DFT results

According to PET-OMat-S (machine-learned potential), trigonal EuMn2Bi2 [P-3m1] (remark: not the ground state; without LO-TO splitting) has a highest Γ-point phonon frequency of 166 1/cm.
At the HSE06 hybrid DFT level, monoclinic SrSn2SbAs [C2/m] shows a computed energy band gap of 0.00 eV.
At the PET-OMAD-S (machine-learned potential) level, monoclinic CuAgGa2O4 [P2/m] shows a Hill shear modulus of 48.42 GPa, a Hill Young's modulus E_H of 131.5 GPa, a maximum phonon frequency at Γ (simulation cell) of 664.2 1/cm, an enthalpy of mixing ΔH_mix from the R-3m end members CuGaO2 and AgGaO2 of 14.46 meV/atom, a Poisson's ratio (Voigt–Reuss–Hill average) of 0.358 and a polycrystalline longitudinal elastic wave velocity v_l of 5.671 km s⁻¹.
According to DFT (PBEsol), monoclinic Pt6Si3Ge [C2/m] has a density of states within about 0.4 eV of the Fermi energy of 0.348 states/eV per atom, a Hill shear modulus of 63.09 GPa, a Hill Young's modulus E_H of 172.3 GPa, a maximum phonon frequency at Γ (simulation cell) of 372.2 1/cm, an enthalpy of mixing ΔH_mix from the Cmcm end members Pt3Ge2 and Pt3Si2 of -4.172 meV/atom and a Poisson's ratio (Voigt–Reuss–Hill average) of 0.366.
At the r2SCAN meta-GGA level, CaSbN [P21/m] shows a length of lattice vector a of 4.947 Å, a lattice parameter b of 4.336 Å, a c-axis length of 5.802 Å, a density of 4.695 g/cc, an average distance from each atom to its closest neighbor of 2.146 Å and an average distance between Ca and its 4 nearest neighbours of 2.445 Å.
According to r2SCAN+rVV10, monoclinic Ba2SnI6 [C2/m] (remark: without LO-TO splitting) has a highest Γ-point phonon frequency of 116 1/cm.
According to rev-vdW-DF2, rhombohedral CaBi2S4 [R-3m] has an electron effective mass of 0.26 m0.
At the EAM (force field) level, cubic Mo6PtAg [Pm-3] shows a Hill shear modulus of 110.0 GPa, a Hill Young's modulus E_H of 285.7 GPa, an elastic stiffness constant C11 of 423.6 GPa, an elastic stiffness constant C12 of 143.6 GPa, an elastic stiffness constant C44 of 93.49 GPa and a Poisson's ratio (Voigt–Reuss–Hill average) of 0.299.
At the DFT (PBEsol) level, Hg5S4Te [R3m] shows a V/N of 27.0 Å^3/atom.
At the r2SCAN meta-GGA level, tetragonal Ta2V2WMo [P4mm] (on the lattice of Ta2V2WCr) shows a frequency of the lowest Γ-point optical mode (negative values denote imaginary frequencies) of 36.61 1/cm.
At the DFT (PBEsol) level, tetragonal PtCu2In [P4/mmm] shows a frequency of the lowest Γ-point optical mode (negative values denote imaginary frequencies) of 103.7 1/cm, a ρ_ab (phonon-limited, 300 K) of 7.825 μΩ·cm, a phonon-limited electrical resistivity ρ_c at 300 K of 14.19 μΩ·cm, an electron-phonon coupling constant λ of 0.342 and an electron mean free path at 300 K of 11.45 nm.
According to PET-OMat-S (machine-learned potential), BaSrI2Br2 [Pmn21] has a V/N of 36.7 Å^3/atom.
According to PET-OMAD-S (machine-learned potential), tetragonal SrNbNO2 [P4mm] (remark: without LO-TO splitting) has a highest Γ-point phonon frequency of 769 1/cm.
At the DFT (PBEsol) level, tetragonal BaPdGe3 [I4mm] (at 0.5 GPa) shows a frequency of the lowest Γ-point optical mode (negative values denote imaginary frequencies) of 99.36 1/cm.
According to HSE06 hybrid DFT, rhombohedral Pt3Au5 [R-3m] (remark: doubtful) has a density of states within about 0.2 eV of the Fermi energy of 0.335 states/eV per atom.
At the optB88-vdW level, orthorhombic W2PtNi [Pmm2] shows an E_form of -0.08 eV/atom.
At the r2SCAN meta-GGA level, Heusler MgNi2In shows a length of lattice vector a of 6.118 Å, a density of 7.441 g/cc and an average distance from each atom to its closest neighbor of 2.649 Å. In the lab, it shows a = 6.167 Å (Cu2MnAl type).
According to MACE-MPA-0 (machine-learned potential), tetragonal MgZnS2 [I4_1/amd] has a V/N of 17.1 Å^3/atom.
At the r2SCAN meta-GGA level, alpha-copper indium selenide shows an elastic stiffness constant C44 of 33.08 GPa, a maximum phonon frequency at Γ (simulation cell) of 210.4 1/cm, a Poisson's ratio (Voigt–Reuss–Hill average) of 0.333, a polycrystalline longitudinal elastic wave velocity v_l of 4.037 km s⁻¹, an aggregate shear-wave velocity V_S of 2.018 km s⁻¹ and a θ_D from the mean sound velocity of 231.9 K. As measured, it has a Poisson's ratio of 0.35 (polycrystal, 295 K, from pulse-echo speeds of sound), a longitudinal speed of sound of 3.77 km/s (diamond-like, literature experiment), a transverse speed of sound of 1.982 km/s (polycrystal, 295 K, ultrasonic pulse-echo) and a Debye temperature of 222 K (chalcopyrite, calorimetric, 0 K value, low-temperature specific heat).
At the HSE06 hybrid DFT level, SrMgS2O8 [R-3] (+1.5% biaxial strain in the (0001) plane) shows a strain perpendicular to the (0001) plane of -1.308 %.
According to DFT (PBEsol), tetragonal PdPt3 [I4/mmm] (on the lattice of PdCu3) has a density of states within about 0.2 eV of the Fermi energy of 1.298 states/eV per atom, an avg. Fermi velocity v_F of 4.238 10⁵ m/s, a directionally averaged bare plasma frequency of 8.556 eV, an intraband plasma frequency ω_p (E ∥ ab) of 8.855 eV, a c-axis Drude plasma frequency of 7.925 eV and a product of resistivity and electron mean free path, averaged over directions of 3.789 10⁻¹⁶ Ω m².
At the DFT-LDA level, hexagonal NbAu2 [P6/mmm] shows a V/N of 16.6 Å^3/atom. In experiments on it, the volume is 16.89 Å³/atom (diffraction).
According to r2SCAN+D3(BJ), hexagonal F (elemental fluorine) [P6_3/m] (at 1 GPa) has a V/N of 14.2 Å^3/atom.
According to DFT (PBEsol), PbTiO3 [P21/m] (+3% biaxial strain in the (100) plane) has a frequency of the lowest Γ-point optical mode (negative values denote imaginary frequencies) of 39.88 1/cm, an orientationally averaged electronic relative permittivity ε_r,∞ of 5.285 and a mean long-wavelength refractive index of 2.299. When unstrained PbTiO3 (P4mm) is measured, the electronic permittivity is 7 (300 K). When unstrained PbTiO3 (tetragonal, P4mm) is measured, the refractive index is 2.75 (at 589 nm).